Simulation summary

Compound, Space group, Case, Theory, Remark, Result, measured
YAuZnAl2, I4mm, -, DFT (LDA), -, "near-Fermi-level density of states (DOS, window half-width ≈ 0.2 eV) 0.395 states/eV per atom", -
alpha′-Ag3In, -, +1.12% shear strain between [001] and [110], DFT (LDA), -, "near-Fermi-level density of states (DOS, window half-width ≈ 0.2 eV) 0.284 states/eV per atom; average Fermi velocity 12.48 10⁵ m/s; energy relative to the unstrained structure -0.008 meV atom⁻¹; shear stress σs 0.191 GPa", -
hcp Ru, P6_3/mmc, -, DFT (LDA), -, "near-Fermi-level density of states (DOS, window half-width ≈ 0.2 eV) 0.766 states/eV per atom; average Fermi velocity 6.787 10⁵ m/s", -
ScZr2MgN, P4/mmm, +1.6% biaxial strain in the (001) plane, rSCAN, -, "near-Fermi-level density of states (DOS, window half-width ≈ 0.2 eV) 0.462 states/eV per atom; energy relative to the unstrained structure 7.696 meV atom⁻¹; mean in-plane stress (negative in compression) 4.159 GPa", -
Pd8Te, I4/mmm, -, r2SCAN+SOC, -, "near-Fermi-level density of states (DOS, window half-width ≈ 0.2 eV) 0.971 states/eV per atom", -
ordered Cd0.75Hg0.25Pt, I4/mmm, on the lattice of Cd3Pt4Zn, DFT (PBEsol), -, "near-Fermi-level density of states (DOS, window half-width ≈ 0.2 eV) 0.237 states/eV per atom", -
CaRhAl, P-62m, -, DFT (PBEsol), -, "near-Fermi-level density of states (DOS, window half-width ≈ 0.2 eV) 0.424 states/eV per atom; Hill shear modulus 34.28 GPa; E_Hill 91.34 GPa; C11 127.1 GPa; C12 64.52 GPa; C13 78.35 GPa", -
CoCuAg8, Cmmm, on the lattice of CoCuPt8, r2SCAN+rVV10, doubtful, "near-Fermi-level density of states (DOS, window half-width ≈ 0.2 eV) 0.251 states/eV per atom", -
HfZn3, P4/mmm, -, r2SCAN+SOC, -, "near-Fermi-level density of states (DOS, window half-width ≈ 0.2 eV) 0.401 states/eV per atom", -
ordered In0.75Ga0.25P0.5Sb0.5, R3m, +3.6% biaxial strain in the (0001) plane, DFT (PBEsol), -, "near-Fermi-level density of states (DOS, window half-width ≈ 0.2 eV) 0.047 states/eV per atom; energy relative to the unstrained structure 24.13 meV atom⁻¹; mean in-plane stress (negative in compression) 3.580 GPa", -
Ti3Ni2Ga, P4/mmm, -, vdW-DF-cx, -, "near-Fermi-level density of states (DOS, window half-width ≈ 0.2 eV) 1.081 states/eV per atom", -
rock-salt TaC, -, +0.8% biaxial strain in the (110) plane, DFT (r2SCAN), -, "near-Fermi-level density of states (DOS, window half-width ≈ 0.2 eV) 0.304 states/eV per atom; average Fermi velocity 9.839 10⁵ m/s; directionally averaged bare plasma frequency 8.354 eV; direction-averaged resistivity scaling figure of merit (ρ0λ) 7.103 10⁻¹⁶ Ω m²; energy relative to the unstrained structure 2.809 meV atom⁻¹; mean in-plane stress (negative in compression) 5.171 GPa", unstrained TaC (Fm-3m): plasma energy = 7.9 eV (fit to optical phase data)
Ca2Ag3La, P4/mmm, on the lattice of Ca2Mg3La, r2SCAN+rVV10, -, "near-Fermi-level density of states (DOS, window half-width ≈ 0.2 eV) 0.741 states/eV per atom", -
TiZn2Sb, I-4m2, -, OFR2, -, "near-Fermi-level density of states (DOS, window half-width ≈ 0.2 eV) 0.494 states/eV per atom; average Fermi velocity 3.916 10⁵ m/s", -
Tl2AsBi, I-42d, -, r2SCAN+SOC, -, "near-Fermi-level density of states (DOS, window half-width ≈ 0.2 eV) 0.137 states/eV per atom", -
SrCaNiGa, R3m, -, DFT (r2SCAN), -, "near-Fermi-level density of states (DOS, window half-width ≈ 0.2 eV) 0.833 states/eV per atom; average Fermi velocity 3.913 10⁵ m/s; directionally averaged bare plasma frequency 4.239 eV; bare in-plane plasma frequency ωp,ab 4.591 eV; unscreened plasma frequency along c 3.428 eV; direction-averaged resistivity scaling figure of merit (ρ0λ) 13.99 10⁻¹⁶ Ω m²", -
ZrPd2Au, I4/mmm, at 5 GPa, DFT (PBEsol), -, "near-Fermi-level density of states (DOS, window half-width ≈ 0.2 eV) 0.318 states/eV per atom; average Fermi velocity 5.995 10⁵ m/s", -
NiCu4, I4/m, -2.4% biaxial strain in the (001) plane, AM05, -, "near-Fermi-level density of states (DOS, window half-width ≈ 0.2 eV) 0.414 states/eV per atom; energy relative to the unstrained structure 7.625 meV atom⁻¹; mean in-plane stress (negative in compression) -5.123 GPa", -
CoAlSi, P2_1/m, -, mBEEF, -, "near-Fermi-level density of states (DOS, window half-width ≈ 0.2 eV) 0.464 states/eV per atom", -
IrGaGe, F-43m, -, vdW-DF3-opt2, -, "near-Fermi-level density of states (DOS, window half-width ≈ 0.2 eV) 0.545 states/eV per atom; average Fermi velocity 6.773 10⁵ m/s", -
VPt, P4/mmm, -, hybrid DFT (HSE06), -, "near-Fermi-level density of states (DOS, window half-width ≈ 0.2 eV) 0.429 states/eV per atom; average Fermi velocity 6.878 10⁵ m/s", -
TiAuZn2, Fm-3m, -, HSEsol+SOC, -, "near-Fermi-level density of states (DOS, window half-width ≈ 0.2 eV) 0.554 states/eV per atom; average Fermi velocity 3.730 10⁵ m/s", -
V5Mo, P-3m1, +2.4% biaxial strain in the (0001) plane, r2SCAN+D3(BJ)-ATM, -, "near-Fermi-level density of states (DOS, window half-width ≈ 0.2 eV) 1.300 states/eV per atom; mean in-plane stress (negative in compression) 2.442 GPa", -
RuRh2Pt, I-4m2, +1% uniaxial strain along [001], r2SCAN+rVV10, -, "near-Fermi-level density of states (DOS, window half-width ≈ 0.2 eV) 1.157 states/eV per atom; average Fermi velocity 4.648 10⁵ m/s; energy relative to the unstrained structure 1.342 meV atom⁻¹; longitudinal stress in uniaxial tension (+) or compression (−) 3.311 GPa", -
Sc2SeI4, I4/mmm, on the lattice of Tl2SeI4, DFT (r2SCAN), -, "near-Fermi-level density of states (DOS, window half-width ≈ 0.2 eV) 2.932 states/eV per atom", -
Sc4PS4, I4/m, -, SCAN, -, "near-Fermi-level density of states (DOS, window half-width ≈ 0.2 eV) 0.278 states/eV per atom", -
PtAg3, Pm-3m, "+2% uniaxial strain along [001], other dimensions held", hybrid DFT (HSE06), -, "near-Fermi-level density of states (DOS, window half-width ≈ 0.2 eV) 0.248 states/eV per atom; average Fermi velocity 11.23 10⁵ m/s; energy relative to the unstrained structure 2.866 meV atom⁻¹; longitudinal stress in uniaxial tension (+) or compression (−) 2.808 GPa", -
ZrPt2Ga, P6_3/mmc, -, DFT (r2SCAN), -, "near-Fermi-level density of states (DOS, window half-width ≈ 0.2 eV) 0.456 states/eV per atom", -
Zr2TiPtSi4, Pm, on the lattice of Zr2TiNiSi4, DFT (PBEsol), "doubtful: the average over energy may be far from the value at the Fermi level itself, and can even change the other way", "near-Fermi-level density of states (DOS, window half-width ≈ 0.2 eV) 0.427 states/eV per atom", -
YCuInAl4, P4/mmm, -, DFT (PBEsol), -, "near-Fermi-level density of states (DOS, window half-width ≈ 0.2 eV) 0.382 states/eV per atom; Hill shear modulus 30.41 GPa; E_Hill 81.05 GPa; C11 140.1 GPa; C12 46.60 GPa; C13 55.22 GPa", -
Au3Ag2, C2/m, at 8 GPa, r2SCAN+rVV10, -, "near-Fermi-level density of states (DOS, window half-width ≈ 0.2 eV) 0.241 states/eV per atom", -
V2Ir3Al, P4/mmm, -, optB88-vdW, -, "near-Fermi-level density of states (DOS, window half-width ≈ 0.2 eV) 0.779 states/eV per atom", -